First-principles data

Al [P-3m1] | PBEsol | phonon-limited resistivity at 300 K along the best direction: 3.15 μΩ cm | ratio of the highest to the lowest resistivity by direction: 1.03 | phonon-limited resistivity at 77 K by Ziman's formula: 0.34 μΩ cm | rise of the phonon-limited resistivity with temperature at 300 K: 0.39 % per K | Drude lifetime of the electrons at 300 K: 12.1 fs | plasma energy in PBEsol: 11.23 eV; vs measured: Al (Fm-3m): plasma energy 15.2 eV (from fit of measured dielectric function to free-electron model, optical)
cubic perovskite KTaO3 | r2SCAN+rVV10 | density: 7.05 g/cm³ | energy above competing phases: -104 meV/atom | cohesive energy: 6.55 eV/atom; vs measured: density 6.97 g/cm³ (perovskite)
BaCuSb2 [P4/nmm] | r2SCAN+rVV10 | width of the clear window above the lowest plasmon: 0.00 eV | width of the hyperbolic range of photon energy: 0.92 eV | chroma C*: 21 | lightness L*: 64 | redness a*: 21 | yellowness b*: 2
Pd3Si [R-3c] | PBEsol | volume: 14.0 Å³/atom
Li3(N3)Cl2 [C2/m], compare: mixture | PBEsol against the same mixture | energy in PBEsol above the mixture of its competing phases: 32 meV per atom
LuTaN2 [R3m] | r2SCAN | net magnetic moment: 0.00 μB/atom
TaCoB2 [Pnma] | r2SCAN | spin polarisation of the current, negative for the minority spin: 0.0 % | lowest plasma frequency of any direction: 1.82 eV | highest plasma frequency of any direction: 2.01 eV | resistivity times mean free path: 30.8 10⁻¹⁶ Ω m² | resistivity times mean free path, along the best axis: 28.2 10⁻¹⁶ Ω m² | resistivity times mean free path, along the worst axis: 35.9 10⁻¹⁶ Ω m²
Mg3CuZn5 [P-3m1] | r2SCAN, for the best-conducting or the mean polarisation | energy of the lowest plasmon for the best-conducting or the mean polarisation: 12.27 eV
LiAlS2 [I-42d] | r2SCAN+rVV10 | volume: 19.6 Å³/atom
LaTl2 [P6/mmm] | r2SCAN | net magnetic moment: 0.00 μB/atom
BaIn2Mo2O8 [R-3m] | r2SCAN | volume: 20.0 Å³/atom
Ni3Sn-type LaAl3 | r2SCAN | formation energy: -0.48 eV/atom; vs measured: formation enthalpy -176 kJ/mol, or -0.456 eV/atom (powder, direct calorimetry)
KCu2As2 [I4/mmm] | rev-vdW-DF2 | theoretical band gap: 0.00 eV
Sr(SCN)2 [C2/m] | r2SCAN | volume: 20.1 Å³/atom; vs measured: Sr(SCN)2 (C2/c): volume 19.12 Å³/atom (diffraction)
Ba3Zr2S7 [I4/mmm] | HSE06 | theoretical least direct gap: 1.57 eV; vs measured: Ba3Zr2S7 (P42/mnm): band gap 1.28 eV (single crystal, 295 K, photoluminescence peak)
NaSnF [P4/mmm] | r2SCAN+rVV10, from the optical spectrum | plasma energy of the free electrons: 6.54 eV
CsHIF7 [P-1] | HSE06 | theoretical least direct gap: 6.44 eV
Hf(CN2)2 [I4/mmm] | r2SCAN | net magnetic moment: 0.00 μB/atom
BaGaH5 [F-43m] | r2SCAN | theoretical least direct gap: 3.21 eV
KSrSb [F-43m] | r2SCAN | volume: 42.7 Å³/atom
AgSbSe2 [Cmc2_1] | r2SCAN+rVV10 | formation energy: -0.19 eV/atom; vs measured: AgSbSe2 (Fm-3m): formation enthalpy -91 kJ/mol, or -0.236 eV/atom (298 K, EMF)
CsTa(BO3)2 [R-3m] | r2SCAN | volume: 14.3 Å³/atom; vs measured: CsTa(BO3)2 (Pmn21): volume 14.41 Å³/atom (diffraction)
CsRb(N3)2 [P4/mcc] | r2SCAN | bulk modulus: 19 GPa
beta-NaS | HSE06 | theoretical band gap: 2.34 eV
Li6BeO4 [P42/nmc], temperature: 300, bands: hse06, carriers: holes, doping: 19 | strained cells' levels (r2SCAN, without spin-orbit coupling) | holes' deformation potential: 2.4 eV
NiSi4P3 [Pmm2] | a learned potential, quasi-harmonic to first order, on a structure that the potential relaxed and DFT didn't | mean linear thermal expansion at 300 K by a learned potential: 3.2 10⁻⁶/K | mean linear thermal expansion from 300 to 1000 K by a learned potential: 4.3 10⁻⁶/K | mean Grüneisen parameter at 300 K by a learned potential: 0.56 | thermal pressure coefficient at 300 K by a learned potential: 1.04 MPa/K | thermal expansion along a at 300 K by a learned potential: 4.7 10⁻⁶/K | thermal expansion along b at 300 K by a learned potential: 1.8 10⁻⁶/K
B2 TiPt | r2SCAN | width of the hyperbolic range of photon energy: 0.00 eV | chroma C*: 12 | lightness L*: 64 | redness a*: 12 | yellowness b*: 0.00 | least plasma energy over polarisations: 6.28 eV
CaBiO2Br [Cmcm] | HSE06 (remark: without LO-TO splitting) | highest zone-center phonon frequency: 575 cm-1
Mg2PtCd [Fm-3m], wavelength: 633, thickness: 10 | PBE | mean absorption of a small sphere in water from 700 to 1350 nm: 3.5 μm² per μm³ | mean ε2 of the transitions between bands from 800 to 2500 nm: 21.9
B11 ZrAg [P4/nmm] | r2SCAN | plasma energy in r2SCAN: 4.50 eV | resistivity at 300 K of a square wire 8 nm wide in r2SCAN: 29.8 μΩ cm | phonon-limited resistivity at 77 K by Ziman's formula in r2SCAN: 2.75 μΩ cm | rise of the phonon-limited resistivity with temperature at 300 K in r2SCAN: 0.36 % per K | Drude lifetime of the electrons at 300 K in r2SCAN: 14.9 fs | ratio of the highest to the lowest resistivity by direction: 1.18
chalcopyrite-type ZnGeP2 | r2SCAN+rVV10 | net magnetic moment: 0.00 μB/atom
RbPbF3 [R3m] | HSE06 | theoretical least direct gap: 4.93 eV